compound	space group	expt.	method	bulk modulus K [GPa]
MgReN₃	Aem2, #39	-	r²SCAN	24
MgSc2O4	Fd-3m	-	r²SCAN	156
Sc2V2O7	Fd-3m	-	r²SCAN	223
Co₂Be₉Si	P4̄m2, #115	-	r²SCAN	168
Ba₂ZrMoO₆	I4/mmm, #139	-	r²SCAN+U	169
AgCd₂InS₄	Cmmm, #65	-	r²SCAN+rVV10	83
o-lithium borohydride	-	bulk modulus = 14.5 GPa	r²SCAN	15
Ta₈MnB₁₈	R3̄m, #166	-	r²SCAN	300